MACE-MPA-0 (machine-learned potential) run on ordered Cd0.25Mg0.25Zn0.5Te (space group Pmm2, #25) finished: volume = 32.7 Å³ per atom
PBEsol run on ZrWC (space group P3m1, #156), lattice fixed to that of TiWC finished: density of states within about 0.2 eV of the Fermi level = 0.668 states/eV per atom, mean Fermi velocity = 2.763 10⁵ m/s
PBEsol run on TiNb2CN2 (space group I4mm) (remark: doubtful: it includes the strain energy of another functional's geometry) finished: energy of formation = -1.24 eV per atom
PBEsol run on CdNi2O4 (space group Fd-3m, #227), -0.75% (110) biaxial strain finished: volume = 10.7 Å³ per atom
PBEsol run on PbVN2F2 (space group Pm), on the lattice of HfVN2F2 finished: density of states within about 0.2 eV of the Fermi level = 0.389 states/eV per atom
rev-vdW-DF2 run on cubic GaN finished: volume = 11.6 Å³ per atom [measured: GaN (P63mc): volume = 11.52 Å³/atom (diffraction)]
WC run on WIr3O8 (space group R-3, #148), +1.2% (0001) biaxial strain finished: theoretical band gap = 0.00 eV
PBEsol run on TiMn2 (space group P63/mmc) finished: volume = 12.2 Å³ per atom [measured: volume = 13.27 Å³/atom (diffraction)]